Compound; Space group; Case; Theory; Remark; Result; expt.
(1 0 0)-oriented FeB-type HfSi surface; Pnma; film thickness 10.3 Å; LDA; doubtful: it includes the strain energy of another functional's geometry; surface energy 2.75 J m-2; -
Br5 Cl1 Cs1 Pd1 Rb1; Imm2; -; GGA-PBEsol; -; energy relative to the composition-weighted average of CsRbPdCl6 and CsRbPdBr6 in their F-43m forms 1.946 meV atom⁻¹; -
Zr2CN; Pm; Cl substituting for C (site 2 of 4), 25% Cl; LAK; -; DOS within ~0.4 eV of EF 0.304 states/eV per atom; -
CaMgGe2Si2; R3m; (11-20) surface, 5.8 Å film; GGA-PBE; -; DOS within ~0.2 eV of EF 0.526 states/eV per atom; -
CsCl-type TiFe; -; -; GGA-PBEsol; -; mean atomic volume 12.4 Å3/atom; volume 13.18 Å³/atom (diffraction)
(1 0 0)-oriented Cu6 Ni1 surface; C2/m; film thickness 12.4 Å; GGA-PBEsol; -; calculated energy band gap 0.00 eV; -
As5 Ca2 P1; Cm; -; PET-OMAD-S (machine-learned potential); -; mean atomic volume 21.8 Å3/atom; -
Ag1 Cr1 S2; R3m; neutral silver-on-sulfur antisite defect (6-fold site), 28-atom cell, chemical potentials of the pure elements; GGA-PBEsol; -; E_f 2.69 eV; -
Li2Sr2CTe; Pmn21; (100) surface, 8.2 Å film; GGA-PBEsol; -; "mean NN distance 2.415 Å; film thickness (nucleus to nucleus) 7.905 Å; shortest nearest-neighbor distance 2.049 Å"; -
(11-20)-oriented Al2 As1 Sb1 surface; R3m; film thickness 6.3 Å; r2SCAN+rVV10; -; conduction band minimum below the vacuum level 4.97 eV; -
orthorhombic NiGe; Pnma; (010) surface, 5.1 Å film; GGA-PBE; -; work function 4.52 eV; -
Lu1 O2 Rb1; R-3m; neutral oxygen-site vacancy, 28-atom cell, chemical potentials of the pure elements; r²SCAN; -; E_f 7.11 eV; -